Computed values

[MS2] In2VPO8 [Amm2] (remark: doubtful: it includes the strain energy of another functional's geometry): E_f = -2.0 eV/atom
[PET-OMat-S (machine-learned potential)] Pb6SSe5 [C2/m]: E_f = -0.6 eV/atom
[PBE] 2H-TaS2 [P63/mmc] (remark: doubtful: it includes the strain energy of another functional's geometry): E_f = -1.1 eV/atom [experiment: formation enthalpy = -354 kJ/mol, or -1.223 eV/atom (powder, Kubaschewski's thermochemical tables)]
[MACE-MPA-0 (machine-learned potential)] ordered In0.4Al0.4Ga0.2As [C2]: E_f = -0.3 eV/atom